Ta2VC3 in Immm by PW91 → volume per atom 10.6 A^3/atom
rhombohedral B₂NSb in R3m by PW91 → electronic DOS in a window of about ±0.2 eV centered on the Fermi energy 0.185 states/eV per atom, average electron speed at the Fermi level 4.083 10⁵ m/s
TiMoS2Se2 in P3m1 by rVV10 → lattice parameter a 3.363 Å, cell parameter along the c axis 12.57 Å, volumetric mass density 4.935 g/cm³, avg. NN distance rNN 2.489 Å, d_min(S–first shell) 2.419 Å, maximum first-shell S–neighbour separation r_max 2.459 Å
4H-SiC, started as P63mc by rev-vdW-DF2 → formation enthalpy -0.26 eV/atom; vs expt.: formation enthalpy -66.6 kJ/mol (4H)
rhombohedral Ta₃NbCo₈ in R3m, spins ferromagnetic by RPBE → net spin moment 0.22 μ_B/atom
monoclinic MoNbTi₂O₈ in C2/m, at 2 GPa by SevenNet-l3i5 (machine-learned potential) → volume per atom 11.5 A^3/atom
orthorhombic Cd₂ZnTe₃ in Imm2, -1% biaxial strain in the (010) plane by PBEsol → electron effective mass 0.06 m₀
MoTaNbC3 in I4mm by SevenNet-l3i5 (machine-learned potential) → formation enthalpy -0.36 eV/atom
BiSbSTe2 in Cm, +0.8% biaxial strain in the (100) plane by LDA → calculated VBM–CBM gap 0.21 eV
hexagonal AlTiGeN in P6̄m2, at 1.5 GPa by LDA → volume per atom 15.0 A^3/atom
PdTaNbS6, sheet by PBEsol (remark: doubtful: it includes the strain energy of another functional's geometry) → formation enthalpy -0.93 eV/atom
orthorhombic Fe₆Co₅Ni in Pmmm by MACE-MPA-0 (machine-learned potential) → bulk modulus B0 201 GPa
trigonal Mg₂ZnO₃ in P3̄m1, +1% biaxial strain in the (11-20) plane, other dimensions held by HSE06@PBE → calculated lowest direct band-gap energy E_dir 4.884 eV
orthorhombic Cd₃SeTe₂ in Imm2 by LDA → volume per atom 31.4 A^3/atom
hexagonal LaFe₃Si₂ in P6/mmm, +2.4% biaxial strain in the (0001) plane by rSCAN (remark: doubtful) → E_strain 9.154 meV atom⁻¹
tetragonal MgLaYO₄ in I4mm by SevenNet-0 (machine-learned potential) → formation enthalpy -3.14 eV/atom
orthorhombic SnHfSi₂O₈ in Imm2 by PBEsol → calculated VBM–CBM gap 2.85 eV
Al2AsSb in R3m by rVV10 → lowest zone-center optical phonon frequency (negative if imaginary) 58.31 cm^-1
2H-GaAs, -1.5% uniaxial strain along [11-20] by HSE06@PBE → calculated lowest direct band-gap energy E_dir 1.345 eV; vs expt.: unstrained GaAs (zincblende, F-43m): band gap 1.42 eV (300 K, spectroscopic ellipsometry)
BaPbZr2O6 in Cmmm by PBE (remark: doubtful) → mh* (harmonic average over directions) 0.593 m₀
monoclinic Cu₂SnS₃ in Cm, Cm order by PBEsol → electronic DOS in a window of about ±0.4 eV centered on the Fermi energy 0.352 states/eV per atom, ΔE relative to the Cc configuration 58.55 meV atom⁻¹
trigonal Ga₄Al₄P₇As in P3m1, -1% uniaxial strain along [0001] by PET-OMAD-S (machine-learned potential) → volume per atom 20.5 A^3/atom
tetragonal Sr₂ZrRuO₆ in I4/m by PBEsol → electronic DOS in a window of about ±0.2 eV centered on the Fermi energy 0.260 states/eV per atom, near-EF spin polarization -90.79 %, largest atomic spin magnetic moment 1.388 μB
orthorhombic AlB₅As₆ in Amm2, at 2 GPa by GFN1-xTB (tight binding) → electronic DOS in a window of about ±0.4 eV centered on the Fermi energy 0.110 states/eV per atom
orthorhombic Bi₂Se₃ in Pnma, at 3 GPa by LDA → maximum first-shell Bi–neighbour separation r_max 3.214 Å, volumetric strain -5.605 %
rhombohedral ScGaO₃ in R3c by optB88-vdW (remark: doubtful: it includes the strain energy of another functional's geometry) → formation enthalpy -2.94 eV/atom
tetragonal ZnSnO₂ in P4/nmm by rev-vdW-DF2 → formation enthalpy -1.30 eV/atom
monoclinic Sc₅InN₆ in C2/m by HSE06 → calculated lowest direct band-gap energy E_dir 1.581 eV
cubic Sc₃Mn₃B in Fd3̄m by PBE → largest atomic spin magnetic moment 2.770 μB
HfZrP₂ICl, two-dimensional crystal by optB88-vdW → electron affinity (EA) 4.65 eV
MgZnO2 in R-3m, -0.75% biaxial strain in the (0001) plane by rigid-ion Morse (force field) → lowest zone-center optical phonon frequency (negative if imaginary) 201.6 cm^-1
monoclinic In₂GaAlAs₄ in Cm by PBE → volume per atom 26.4 A^3/atom